Calculated properties

compound, symmetry, case, experiment, functional, remark, result
Hf2Ru6C, Fm-3m, -, -, PBEsol+DMFT, -, largest lasting moment of a d shell in the paramagnet 0.103 μB; largest instantaneous moment of a d shell 1.521 μB; mass enhancement of the quasiparticles 1.149
Li2MgBr4, Cmmm, +1.5% shear strain between [100] and [001], -, r2SCAN, -, energy relative to the unstrained cell 0.174 meV/atom; shear stress 0.156 GPa
Mn2Fe2Ni, I4mm, -, -, PBEsol+DMFT, -, largest lasting moment of a d shell in the paramagnet 3.601 μB; largest instantaneous moment of a d shell 3.743 μB
SBr, Aea2, at 6 GPa, SBr (Aea2) at ambient pressure: volume = 30.02 Å³/atom (diffraction), PET-OMat-S+D3(BJ) (machine-learned potential), -, volume 21.9 Å³/atom
BaZnCd, C2/m, -, -, HSE06, -, volume 29.7 Å³/atom
Ti2Nb4CN5, P3m1, -, -, PET-OMat-S (machine-learned potential), -, energy of formation -1.08 eV/atom
MgYAu2Zn2, P-3m1, -, -, r2SCAN, -, density 9.341 g/cm³; mean distance to the nearest neighbour 2.728 Å; lattice constant a 4.462 Å; lattice constant c 6.577 Å; mean distance from the Y site to its 14 nearest neighbours 3.187 Å
Y2Sc6C, Fm-3m, -, -, PBEsol, -, phonon-limited resistivity at 300 K 94.5 μΩ cm
Au, Fm-3m, +3% uniaxial strain along [110], unstrained Au (Fm-3m): volume = 16.96 Å³/atom (diffraction), AM05, -, volume 17.0 Å³/atom
Pb7S2SeTe4, R3m, -, -, rev-vdW-DF2, -, computed smallest direct gap 0.564 eV
Ba2Bi2O2TeS2, C2/m, -, -, HSE12s, -, bulk modulus 29 GPa
MgZnSe2, P3m1, -, -, GLLB-SC, -, computed smallest direct gap 2.916 eV
TaTiMo10, C2/m, -, -, r2SCAN, -, volume 15.8 Å³/atom
IrRh2Zn, I-4m2, -, -, SevenNet-0 (machine-learned potential), -, lowest optical phonon at the zone centre (negative if imaginary) 110.4 cm⁻¹
Y2Ag2Ga, Cmmm, -, -, MACE-MPA-0 (machine-learned potential), without LO-TO splitting, top optical phonon 172 cm-1
Mg2GeSiP4, I-4, -, -, AK13, -, hole mass (harmonic mean over directions) 0.504 m_e
YMoGe, P4/nmm, -, -, LDA (VWN), -, density of states within about 0.2 eV of the Fermi level 0.891 states/eV per atom; largest spin moment on one atom 0.000 μB
CaHfN2, R-3m, -, -, LAK, -, density of states within about 0.2 eV of the Fermi level 0.491 states/eV per atom; mean Fermi velocity 3.084 10⁵ m/s
LiBaAs, P4/nmm, -, -, HSE03, -, computed band gap 0.67 eV
Ge4S2SeTe, Cm, -, -, PET-OMAD-S (machine-learned potential), without LO-TO splitting, top optical phonon 253 cm-1
Cs2CdCl2Br2, I4/mmm, -, -, r2SCAN, -, energy of formation -1.87 eV/atom
wurtzite BeO, P63mc, "+2% uniaxial strain along [1-100], other dimensions held", -, r2SCAN, -, mean distance to the nearest neighbour 1.652 Å; shortest distance from Be to its first shell of neighbours 1.652 Å; longest distance from Be to its first shell of neighbours 1.664 Å
Zn3MoO6, R3, biaxially strained by +2% in the (0001) plane, -, r2SCAN, -, lowest optical phonon at the zone centre (negative if imaginary) 62.72 cm⁻¹; mean electronic relative permittivity 4.805; long-wavelength refractive index (mean over directions) 2.192; birefringence (extraordinary less ordinary index) -0.205
ScAu4, I4/m, -, -, LAK, -, density of states within about 0.2 eV of the Fermi level 0.277 states/eV per atom